DFT results

CaFe2Ge2 (space group C2/m) by r2SCAN meta-GGA -> E_f -0.31 eV per atom
Th14Hf7TiO44 (space group P1) by HSE06 hybrid DFT -> calculated VBM–CBM gap 5.13 eV
NbSiV2 (space group No. 131) by r2SCAN meta-GGA -> E_f -0.40 eV per atom
Cs2FeNiO4 (space group No. 2) by HSE06 hybrid DFT -> E_f -1.46 eV per atom
GeSb2Zn (space group No. 11) by r²SCAN+rVV10 -> bulk elastic modulus 54 GPa
CrO6RuSr2 (space group No. 124) by r²SCAN+U -> calculated VBM–CBM gap 0.62 eV
GaO2Sr3 (space group No. 62) by r2SCAN meta-GGA -> D_calc 4.37 g/cc, E_compound − E_competing phases 204 meV atom⁻¹, cohesive energy (E_coh) 4.26 eV per atom, total density of states (TDOS) at EF 0.12 per eV per atom
Fe2Li2O9Ru2 (space group No. 165) by r2SCAN meta-GGA -> calculated VBM–CBM gap 0.85 eV
BCrF6 (space group No. 160) by r²SCAN+U (remark: the magnetic order is undecided) -> total magnetic moment per atom 0.12 μB per atom
α-NaFeO2-type HfN2Sr by r²SCAN+rVV10 -> D_calc 8.63 g/cc, cohesive energy (E_coh) 6.23 eV per atom
B8LaPa (space group No. 136), plane: (0 0 1), along: 1 0 0 by DFT (PBEsol) -> ideal shear strength 24.4 GPa, γ at τ_max 20 %
Nb3Sb (space group No. 223) by r2SCAN meta-GGA -> calculated VBM–CBM gap 0.00 eV [measured: band gap 0 eV (a metal, no gap)]
TiMnGe2 (space group Pbam) by r²SCAN+DMFT at 600 K with a fixed double counting, paramagnetic -> DMFT-calculated electronic gap of the paramagnet 0.0 eV, largest DMFT instantaneous on-site magnetic moment (z component) 2.38 Bohr magnetons, long-time μ_loc (DMFT) 1.47 Bohr magnetons
BeCu2O3 (space group No. 36) by r²SCAN+U -> highest magnetic moment on any atom 0.65 Bohr magnetons, saturation magnetic polarisation Js 0.00 T, magnetic energy difference ΔE = E_other − EFM (lowest-energy other order) -70 meV per magnetic atom
ScAlO3 (space group P63/mmc) by r²SCAN+U -> mean atomic volume 10.3 A^3/atom [measured: ScAlO3 (Pnma): volume 9.30 Å³/atom (diffraction)]
Co3Ga(001) surface (space group No. 123) by r2SCAN meta-GGA -> WF 4.57 eV
CoMn2Zn (space group No. 123) by r2SCAN meta-GGA -> mean atomic volume 13.2 A^3/atom
CoB (space group R-3m) by r2SCAN meta-GGA -> total magnetic moment per atom 0.00 μB per atom
Ag4Cu4F32K3Rb2Tb (space group No. 75), start: r²SCAN by GW (G₀W₀@r²SCAN) (remark: 4f levels left out) -> calculated VBM–CBM gap 5.30 eV
CoMoPt2 (space group No. 51) by r2SCAN meta-GGA (remark: the magnetic order is undecided) -> total magnetic moment per atom 0.00 μB per atom
CuInTe4Zr (space group No. 8) by r²SCAN+rVV10 -> total magnetic moment per atom 0.00 μB per atom
S4Sc2Ti (space group No. 227) by r2SCAN meta-GGA -> total magnetic moment per atom 0.00 μB per atom
Ag3Br6Lu (space group No. 148) by r²SCAN+rVV10 -> mean atomic volume 27.4 A^3/atom
B2O7Sb2Sr (space group No. 155) by diffusion Monte Carlo on cohesion (with LDA's fixed nodes, against r²SCAN) -> change in cohesive energy on going from DFT to diffusion QMC -0.06 eV per atom
C8Co2CuTi8 (space group No. 129) by r2SCAN meta-GGA -> E_f -0.79 eV per atom
La2TiWS6 (space group P-1) by r²SCAN+rVV10 -> E_f -1.79 eV per atom
AgFe(211) surface (space group No. 123) by r2SCAN meta-GGA -> surface energy per unit area 1.43 J/m2
Ru3Te5 (space group Cm) by r²SCAN+rVV10 -> highest magnetic moment on any atom 0.38 Bohr magnetons, saturation magnetic polarisation Js 0.00 T, absolute spin polarisation at the Fermi level 16 %
IrMgZn2 (space group No. 225) by r2SCAN meta-GGA (remark: with spin-orbit coupling) -> E_compound − E_competing phases 65 meV atom⁻¹
CoPd5Si2 (space group P-4), (110) surface by r2SCAN meta-GGA -> surface energy per unit area 1.31 J/m2
AgMgSb (space group No. 216) by r²SCAN+rVV10 -> D_calc 6.19 g/cc, E_compound − E_competing phases 20 meV atom⁻¹, cohesive energy (E_coh) 2.85 eV per atom, total density of states (TDOS) at EF 0.12 per eV per atom
GeMnS3 (space group No. 11) by r²SCAN+rVV10 (remark: the magnetic order is undecided) -> highest magnetic moment on any atom 3.65 Bohr magnetons, saturation magnetic polarisation Js 0.40 T, absolute spin polarisation at the Fermi level 63 %, magnetic energy difference ΔE = E_other − EFM (lowest-energy other order) 0.0 meV per magnetic atom